Calculations on a sheet of CrOCl with DFT (PBEsol) yield a largest spin moment on one atom of 2.391 μB.
Calculations on cerium hexaboride (CeB6) (Pm-3m, no. 221) with revPBE+U yield a largest spin moment on one atom of 0.692 μB. In the lab, it shows an ordered moment of 0.7 μB (CaB6 type, for Ce, 1.3 K).
With r2SCAN meta-GGA, we obtain for Na3VO4 (Pmn21) a largest spin moment on one atom of 0.000 μB.
Calculations on FeLi2O10V3 (Pm, no. 6) with PBE+U yield a largest spin moment on one atom of 4.160 μB.
With r2SCAN meta-GGA, we obtain for Co2F9K3Mn (P63/mmc, no. 194) a largest spin moment on one atom of 4.630 μB.
Calculations on calcite-type nickel(II) carbonate with DFT (PBE) yield a largest spin moment on one atom of 1.628 μB. When it is measured, the ordered moment is 1.9 μB (for Ni, at 4.5 K, by neutron diffraction, on a powder).
Calculations on CuWO4 (P-1) (+3% biaxial strain in the (010) plane) with DFT (PBE) yield a largest spin moment on one atom of 0.606 μB, an energy relative to the unstrained cell of 8.728 meV/atom and a mean in-plane stress, positive in tension of 3.940 GPa. As measured, unstrained CuWO4 (P-1) has an ordered moment of 0.67 μB (for Cu).
With r2SCAN meta-GGA, we obtain for Ba3O15Sr2V4 (P-3m1, no. 164) a largest spin moment on one atom of 0.000 μB.
With HSEsol, we obtain for potassium cobalt trifluoride (KCoF3) (P4/mmm, no. 123) a largest spin moment on one atom of 2.769 μB. Experimentally, it has an ordered moment of 3.33 μB (powder, for Co, neutron diffraction).
With r2SCAN meta-GGA, we obtain for AgF7Fe2 (C2/c, no. 15) a largest spin moment on one atom of 4.240 μB.
With LDA+U, we obtain for FeNa2O3 (Cmc21, no. 36) a largest spin moment on one atom of 3.199 μB.
With r2SCAN meta-GGA, we obtain for CrMnO4Sn (P212121, no. 19) a largest spin moment on one atom of 4.530 μB.
With DFT (PBE), we obtain for Co7LiO8 (R-3m, no. 166) a largest spin moment on one atom of 2.530 μB.
With r2SCAN meta-GGA, we obtain for BaCo3Ru4O12 (Im-3) a largest spin moment on one atom of 1.690 μB.
With DFT (PBE), we obtain for hexagonal GdH3O3 (-0.5% biaxial strain in the (0001) plane) a largest spin moment on one atom of 6.792 μB, an energy relative to the unstrained cell of 0.281 meV/atom and a mean in-plane stress, positive in tension of -0.518 GPa.
With DFT (PBE), we obtain for Co4Si7Zr4 (I4/mmm, no. 139) a largest spin moment on one atom of 0.000 μB.
Calculations on CdCl2-type nickel(II) chloride (-4.5% biaxial strain in the (0001) plane) with r2SCAN meta-GGA yield a largest spin moment on one atom of 1.538 μB. Experiment gives unstrained NiCl2 (CdCl2 type, R-3m) an ordered moment of 2.11 μB (for Ni).
With DFT (PBEsol), we obtain for CoO2Zn (P3m1, no. 156) (P3m1 order with 50% unlike pairs) a largest spin moment on one atom of 2.442 μB.
With PBE+U, we obtain for B2Cr3O12Sr3 (P-62m, no. 189) a largest spin moment on one atom of 2.360 μB.
Calculations on AlBi4CaMn2 (Pmm2, no. 25) with DFT-LDA yield a largest spin moment on one atom of 3.007 μB.
Calculations on cubic ETO (+1% uniaxial strain along [110]) with DFT (PBE) yield a largest spin moment on one atom of 6.497 μB, an energy relative to the unstrained cell of 0.816 meV/atom and a uniaxial stress, positive in tension of 2.406 GPa.
With HSE06 hybrid DFT, we obtain for Ba2NaO6Ru (Fm-3m, no. 225) a largest spin moment on one atom of 0.632 μB.
With r2SCAN meta-GGA, we obtain for F9Mn2Rb3 (P63/mmc, no. 194) a largest spin moment on one atom of 3.770 μB.
With HSE06 hybrid DFT, we obtain for Cl7Co2K3 (I4/mmm, no. 139) a largest spin moment on one atom of 2.715 μB.
With WC, we obtain for O3TiV (R-3, no. 148) (-1% biaxial strain in the (11-20) plane) a largest spin moment on one atom of 1.798 μB.
Calculations on Cd3MnAs2I2 (P3m1) (spins ferromagnetic) with DFT (PBEsol) yield a largest spin moment on one atom of 4.204 μB.
Calculations on Cr2FeCoO6 (R3) (+0.5% biaxial strain in the (11-20) plane) with DFT (PBEsol) yield a largest spin moment on one atom of 3.417 μB, an energy relative to the unstrained cell of 0.370 meV/atom and a mean in-plane stress, positive in tension of 1.347 GPa.
Calculations on Cs4Ni2O5 (C2/c) with r2SCAN meta-GGA yield a largest spin moment on one atom of 1.760 μB.
Calculations on Co2NiNb2O8 (C2/c) with r2SCAN meta-GGA yield a largest spin moment on one atom of 2.660 μB.
Calculations on O4VZr (Pmc21, no. 26) (spins ferromagnetic) with rev-vdW-DF2+U yield a largest spin moment on one atom of 1.051 μB.
Calculations on VTaSe4 (P-6m2) (spins alternating (10-10) planes) with DFT (PBE) yield a largest spin moment on one atom of 0.315 μB.
Calculations on Ni4RbSn6 (Fddd, no. 70) with DFT (PBE) yield a largest spin moment on one atom of 0.000 μB.